First-principles data

Fe₂IrPd (P4/mmm, #123), (001) biaxial strain, ε = -0.8% by PBE (remark: doubtful: the average over energy may be far from the value at the Fermi level itself, and can even change the other way) -> average DOS within approximately ±0.4 eV of the Fermi level 0.822 states/eV per atom
HfS₄V (P3̄m1, #164), (0001) biaxial strain, ε = -2% by PBE -> average DOS within approximately ±0.4 eV of the Fermi level 0.368 states/eV per atom, DOS spin polarization near EF 61.44 %, maximum site-projected spin moment 1.298 μB
ordered W₀.₅Mo₀.₅N (P3m1, #156) by rSCAN -> average DOS within approximately ±0.4 eV of the Fermi level 0.367 states/eV per atom
B₇N₈Sb (Amm2, #38), keeping the AlB₇N₈ lattice by PBE (remark: doubtful) -> average DOS within approximately ±0.4 eV of the Fermi level 0.200 states/eV per atom
ordered W₀.₂₅Mo₀.₇₅Se₂ (Pm, #6) by r2SCAN+rVV10 -> average DOS within approximately ±0.4 eV of the Fermi level 0.242 states/eV per atom
Nb2Sn2S6TeSe (P3m1) by LDA -> average DOS within approximately ±0.4 eV of the Fermi level 0.384 states/eV per atom
Zr8C3N5 (C2/m), C2/m order with 29% unlike pairs by PBEsol -> average DOS within approximately ±0.4 eV of the Fermi level 0.277 states/eV per atom, energy relative to the Cm ordering 9.698 meV/atom
ordered W₀.₅Mo₀.₅Al₅ (P312, #149), at 8 GPa by RPBE+SOC -> average DOS within approximately ±0.4 eV of the Fermi level 0.186 states/eV per atom
Al₈CuMo₂Ru (Pmm2, #25), (001) biaxial strain, ε = +2% by PBE -> average DOS within approximately ±0.4 eV of the Fermi level 0.481 states/eV per atom
CoHfNiSi₂ (C2, #5) by r2SCAN -> average DOS within approximately ±0.4 eV of the Fermi level 0.557 states/eV per atom
CuO (Cmce, #64) by r2SCAN+rVV10 -> average DOS within approximately ±0.4 eV of the Fermi level 0.659 states/eV per atom
Au₄Cr (I4/m, #87), ferromagnetic configuration by rSCAN -> average DOS within approximately ±0.4 eV of the Fermi level 0.387 states/eV per atom, DOS spin polarization near EF 24.09 %, maximum site-projected spin moment 3.915 μB; vs lab value: Au4Cr (Au4X structure, I4/m): ordered moment 3.2 μB (for Cr, literature magnetic measurement)
CoNi₃Si₈ (Pmmm, #47), (001) biaxial strain, ε = +0.75% by PBEsol -> average DOS within approximately ±0.4 eV of the Fermi level 0.204 states/eV per atom, E_strain 1.443 meV/atom, direction-averaged in-plane stress σip (positive for tension) 2.453 GPa
C₆Si₅V (P4̄m2, #115), at 5 GPa by PBE -> average DOS within approximately ±0.4 eV of the Fermi level 0.208 states/eV per atom
HfO₄W (Pc, #7), +3.6% shear, axes [001] and [010] by PBEsol -> average DOS within approximately ±0.4 eV of the Fermi level 0.336 states/eV per atom, E_strain 5.682 meV/atom, shear stress component 4.651 GPa
CrHfN₃W (P3m1, #156) by PBE (remark: not the ground state; doubtful: the run may have ended in a false, metastable or unconverged electronic or spin state) -> average DOS within approximately ±0.4 eV of the Fermi level 0.785 states/eV per atom, maximum site-projected spin moment 0.063 μB
Bi₂Se (P3̄m1, #164), +2.4% biaxial strain parallel to (101̄0), zero out-of-plane strain by PBEsol (remark: doubtful) -> average DOS within approximately ±0.4 eV of the Fermi level 0.451 states/eV per atom
ordered TiNiGe₀.₅Si₀.₅ (P2₁/m, #11), (010) biaxial strain, ε = +1% by PBEsol (remark: doubtful: the average over energy may be far from the value at the Fermi level itself, and can even change the other way) -> average DOS within approximately ±0.4 eV of the Fermi level 0.540 states/eV per atom
Ba2Zr2Ni3O8 (I4/mmm) by PBEsol -> average DOS within approximately ±0.4 eV of the Fermi level 0.504 states/eV per atom, DOS spin polarization near EF -3.21 %, maximum site-projected spin moment 0.175 μB
Hf2ZrVSe8 (P-3m1), +2% biaxial strain in the (0001) plane, other dimensions held by PBE+D3(BJ) -> average DOS within approximately ±0.4 eV of the Fermi level 0.328 states/eV per atom, DOS spin polarization near EF 58.50 %, maximum site-projected spin moment 1.313 μB, E_strain 7.169 meV/atom, direction-averaged in-plane stress σip (positive for tension) 2.405 GPa
MoS₉W₂ (Cmmm, #65) by PBE -> average DOS within approximately ±0.4 eV of the Fermi level 0.604 states/eV per atom
Mo₂ReS₈Ti (P3m1, #156) by LDA (remark: doubtful) -> average DOS within approximately ±0.4 eV of the Fermi level 0.315 states/eV per atom
C₆Ta₂VW₃ (Cm, #8), (010) biaxial strain, ε = -1% by PBEsol -> average DOS within approximately ±0.4 eV of the Fermi level 0.525 states/eV per atom, E_strain 5.691 meV/atom, direction-averaged in-plane stress σip (positive for tension) -7.995 GPa
Al₈Cu₃Ru (C2, #5) by PBE -> average DOS within approximately ±0.4 eV of the Fermi level 0.392 states/eV per atom
Ga₇PSb₆ (R3m, #160) by PBE -> average DOS within approximately ±0.4 eV of the Fermi level 0.057 states/eV per atom
BiGe₂Sb₃Te₈ (R3m, #160), (0001) biaxial strain, ε = +0.5% by LDA -> average DOS within approximately ±0.4 eV of the Fermi level 0.412 states/eV per atom
HfN₆Ti₂W₃ (P3m1, #156) by r2SCAN -> average DOS within approximately ±0.4 eV of the Fermi level 0.360 states/eV per atom
CSi₁₁ (Pm, #6), (001) biaxial strain, ε = +0.5% by r2SCAN -> average DOS within approximately ±0.4 eV of the Fermi level 0.043 states/eV per atom, E_strain 0.634 meV/atom, direction-averaged in-plane stress σip (positive for tension) 1.147 GPa
C₃Mo₂W (P6̄m2, #187) by PBEsol -> average DOS within approximately ±0.4 eV of the Fermi level 0.205 states/eV per atom
MgMn₂S₄ (Fd3̄m, #227) by LDA (VWN) -> average DOS within approximately ±0.4 eV of the Fermi level 0.675 states/eV per atom, DOS spin polarization near EF -84.47 %, maximum site-projected spin moment 1.948 μB
Hf3Ti5Si8 (Pm), +1% biaxial strain in the (001) plane by PBE (remark: doubtful: the average over energy may be far from the value at the Fermi level itself, and can even change the other way) -> average DOS within approximately ±0.4 eV of the Fermi level 0.401 states/eV per atom
ordered SnSe₁.₂₅Te₀.₇₅ (Cm, #8), keeping the W₄Se₅Te₃ lattice by optB88-vdW -> average DOS within approximately ±0.4 eV of the Fermi level 0.562 states/eV per atom